Calculated properties

## Ag3Li (100) surface [I4/mmm], film 5.9 angstroms in thickness
PBE+D4 results
remark: doubtful: it includes the strain energy of another functional's geometry
specific surface energy: 1.2 J m⁻²

## ThCr2Si2-type Co2LaP2 (101) surface, film 3.5 angstroms in thickness
GGA-PBE results
remark: doubtful: it includes the strain energy of another functional's geometry
specific surface energy: 1.5 J m⁻²

## InPb4Te5 (100) surface [I4/mmm], film 4.5 angstroms in thickness
GGA-PBEsol results
specific surface energy: 0.3 J m⁻²

## ordered AlSb0.5P0.5 (11-20) surface [R3m], film 8.2 angstroms in thickness
GGA-PBEsol results
E_vac − E_VBM: 5.2 eV

## CuAu-ordered In0.5Ga0.5P
GFN1-xTB (tight binding) results
Hill shear modulus: 32.53 GPa
VRH Young's modulus: 84.89 GPa
E_mix (ref. InP and GaP, both F-43m): -126 meV per atom
Poisson's ratio from the Hill-averaged bulk and shear moduli: 0.305
longitudinal sound speed in the polycrystalline material: 5.223 km s⁻¹
transverse sound velocity v_t of the polycrystalline aggregate: 2.766 km s⁻¹

## O2Zr (010) surface [Pnma], film 6.8 angstroms in thickness
GGA-PBEsol results
E_vac − E_VBM: 5.8 eV

## WZ AlAs (10-10) surface, film 6.9 angstroms in thickness
HSE06@PBE results
theoretical minimum vertical band gap: 2.425 eV
lab value: bulk AlAs (F-43m): smallest direct gap 3.0 eV (approximate)

## NTa (10-10) surface [P63/mmc], film 7.6 angstroms in thickness
r²SCAN results
remark: doubtful: it includes the strain energy of another functional's geometry
specific surface energy: 2.4 J m⁻²

## L12 Rh3Ti, neutral Rh on the Ti site (RhTi), supercell size: 32 atoms, chemical potential limit: Ti-rich
r²SCAN results
formation energy: 3.7 eV

## InGaAl2P4 [P-42m], Pb substituting for In, 1 in 4
r²SCAN results
remark: doubtful: it includes the strain energy of another functional's geometry
ΔE_sub: 2.0 eV

## CdH4MgO4 [C2/m]
vdW-DF-C09 results
E_form: -1.5 eV atom⁻¹

## TiZr3SSe7 [P3m1], neutral Zr vacancy (site 2 of 3), 36-atom cell, from the pure elements
PET-MAD-S 1.6 (machine-learned potential) results
remark: doubtful: it includes the strain energy of another functional's geometry
formation energy: 8.0 eV

## Sr3Fe2O5Cl2 [I4/mmm], Te substituting for Cl, 12.5% Te
GGA-PBEsol results
remark: not the ground state
a: 3.885 Å
length of lattice vector c: 24.05 Å
mean distance between the dopant and its 5 nearest neighbours: 3.072 Å
ΔV_atom/V_atom: 2.433 %

## HSeY [P-6m2], Zr-for-Y substitution (ZrY), biaxially strained by +0.5% in the ordered crystal's own (0001) plane, 1 out of 8
TPSS results
theoretical widest gap in the density of states around E_F: 1.463 eV
theoretical E_LUMO − E_HOMO: 0.000 eV

## GeSiCSn [P3m1], (11-20) surface, 5.6 Å film
MACE-MPA-0 (machine-learned potential) results
specific surface energy: 1.0 J m⁻²

## AlO4Ta (001) surface [P2/c], film 9.9 angstroms in thickness
HSE06@PBE results
conduction band minimum below the vacuum level: 3.2 eV

## CoCu [P-6m2], (11-20) surface, 6.1 Å film
r²SCAN results
magnetic moment: 0.9 μ_B/atom

## ordered Hf0.8Zr0.2N [I4/mmm]
GGA-PBEsol results
mean density of states in a window of roughly ±0.4 eV centred on E_F: 0.300 states/eV per atom

## wurtzite TeZn (10-10) surface, film 7.4 angstroms in thickness
GGA-PBEsol results
conduction band minimum below the vacuum level: 3.4 eV
lab value: TeZn (F-43m): electron affinity 3.53 eV

## CuTe, sheet
GGA-PBEsol results
mean density of states in a window of roughly ±0.4 eV centred on E_F: 0.321 states/eV per atom

## CdHg3Mg2S6 [Cm]
r²SCAN results
volume: 25 Å³/atom

## AlCNbTi (11-20) surface [P63mc], film 6.2 angstroms in thickness
r²SCAN results
mean density of states in a window of roughly ±0.2 eV centred on E_F: 0.616 states/eV per atom

## NiSi [Pmmn]
PW91 results
remark: doubtful: it includes the strain energy of another functional's geometry
E_form: -0.4 eV atom⁻¹
lab value: NiSi (Pnma): formation enthalpy -89.6 kJ/mol (298 K)

## tetragonal HfO2 (100) surface, film 5.4 angstroms in thickness
GGA-PBEsol results
E_vac − E_VBM: 4.7 eV